Simulation summary

PdAgO2 [Pmmm], (001) in-plane biaxial strain of +1%; LDA; density of states within about 0.2 eV of the Fermi level 0.423 states/eV per atom; mean Fermi velocity 3.297 10⁵ m/s
WTiSi2 [P4mm], in the unit cell of WMoSi2; LDA; density of states within about 0.2 eV of the Fermi level 0.498 states/eV per atom; mean Fermi velocity 4.851 10⁵ m/s
MgYCu2 [Fm-3m]; r2SCAN; density of states within about 0.2 eV of the Fermi level 0.747 states/eV per atom; mean Fermi velocity 4.879 10⁵ m/s
ZrTaFe2 [P4/mmm]; LDA; density of states within about 0.2 eV of the Fermi level 0.829 states/eV per atom; mean Fermi velocity 2.917 10⁵ m/s; spin polarisation near the Fermi level 57.22 %; largest spin moment on one atom 0.640 μB
Al2B2P3As [P3m1], +3% shear deformation between [0001] and [11-20]; LDA; density of states within about 0.2 eV of the Fermi level 0.078 states/eV per atom; energy relative to the unstrained cell 1.945 meV/atom; shear stress 1.304 GPa
In [I4/mmm], +0.8% uniaxial strain along [110]; r2SCAN+SOC; density of states within about 0.2 eV of the Fermi level 0.402 states/eV per atom; mean Fermi velocity 16.37 10⁵ m/s; Drude plasma energy (mean over directions) 10.48 eV; resistivity times mean free path, ρλ (mean over directions) 7.624 10⁻¹⁶ Ω m²; vs observed: unstrained In (I4/mmm): plasma energy 10.9 eV (unrestricted Drude plus two-Lorentz fit)
CaZr2Ag2 [I4/mmm]; MS1; density of states within about 0.2 eV of the Fermi level 1.109 states/eV per atom
MgHf2C [R-3m]; r2SCAN; density of states within about 0.2 eV of the Fermi level 0.433 states/eV per atom; mean Fermi velocity 3.949 10⁵ m/s; Drude plasma energy (mean over directions) 3.644 eV; Drude plasma energy (in the basal plane) 4.030 eV; Drude plasma energy (along c) 2.715 eV; resistivity times mean free path, ρλ (mean over directions) 17.12 10⁻¹⁶ Ω m²
ScAgNiSn [F-43m]; HSE06; density of states within about 0.2 eV of the Fermi level 0.276 states/eV per atom; mean Fermi velocity 6.106 10⁵ m/s; shear modulus (Hill average) 31.39 GPa; Young's modulus (Hill average) 86.22 GPa; elastic constant C11 128.4 GPa; elastic constant C12 106.1 GPa
CuAlSn2O6 [R3]; vdW-DF-cx (remark: doubtful: the average over energy may be far from the value at the Fermi level itself, and can even change the other way); density of states within about 0.2 eV of the Fermi level 0.690 states/eV per atom
Ta2W2Nb [C2/m]; HSE03+SOC; density of states within about 0.2 eV of the Fermi level 0.809 states/eV per atom
Ta2SiP3 [P-4m2]; TM; density of states within about 0.2 eV of the Fermi level 0.249 states/eV per atom
TaWSe3S [Pm], (001) in-plane biaxial strain of +1.5%; HSE06+D3(BJ) (remark: doubtful: the cells may differ in a second way, such as a distortion that only some of them made, so their differences needn't come from the stated change); density of states within about 0.2 eV of the Fermi level 0.350 states/eV per atom; energy relative to the unstrained cell 6.175 meV/atom
TiAu2Zn [P4/mmm]; LDA+SOC; density of states within about 0.2 eV of the Fermi level 0.803 states/eV per atom
Pt2CdZn [Pmmm], in the unit cell of Pt2AgZn; MS0; density of states within about 0.2 eV of the Fermi level 0.255 states/eV per atom; mean Fermi velocity 10.13 10⁵ m/s
beta-Sn [I41/amd]; PBEsol; density of states within about 0.2 eV of the Fermi level 0.463 states/eV per atom; mean Fermi velocity 12.85 10⁵ m/s; Drude plasma energy (mean over directions) 9.122 eV; Drude plasma energy (in the basal plane) 9.422 eV; Drude plasma energy (along c) 8.488 eV; resistivity times mean free path, ρλ (mean over directions) 8.376 10⁻¹⁶ Ω m²
TiRuCuSn [I-4m2], in the unit cell of TiRuIrSn; OFR2; density of states within about 0.2 eV of the Fermi level 0.977 states/eV per atom; mean Fermi velocity 1.794 10⁵ m/s
Mg4CuSi [I422]; r2SCAN; density of states within about 0.2 eV of the Fermi level 0.333 states/eV per atom; Drude plasma energy (mean over directions) 5.533 eV; Drude plasma energy (in the basal plane) 5.253 eV; Drude plasma energy (along c) 6.055 eV; resistivity times mean free path, ρλ (mean over directions) 13.72 10⁻¹⁶ Ω m²; resistivity times mean free path, ρλ (in the basal plane) 14.65 10⁻¹⁶ Ω m²
InSc [P4/mmm]; r2SCAN; density of states within about 0.2 eV of the Fermi level 0.873 states/eV per atom; mean Fermi velocity 3.136 10⁵ m/s
Ta3C2 [R-3m]; HISS+SOC; density of states within about 0.2 eV of the Fermi level 0.210 states/eV per atom
Ta2Pd [I4/mcm]; r2SCAN+rVV10; density of states within about 0.2 eV of the Fermi level 0.860 states/eV per atom; energy relative to the P4/nmm structure 172.7 meV/atom
rock-salt TiN [Fm-3m], +2% biaxial strain in the (111) plane, other dimensions held; PBEsol; density of states within about 0.2 eV of the Fermi level 0.428 states/eV per atom; mean Fermi velocity 6.913 10⁵ m/s; energy relative to the unstrained cell 15.39 meV/atom; mean in-plane stress, positive in tension 13.05 GPa
Sn3PbSi [R3m], in the unit cell of Sn3GeSi; r2SCAN+SOC; density of states within about 0.2 eV of the Fermi level 0.073 states/eV per atom
Cd2Al [Cmmm]; PBEsol; density of states within about 0.2 eV of the Fermi level 0.326 states/eV per atom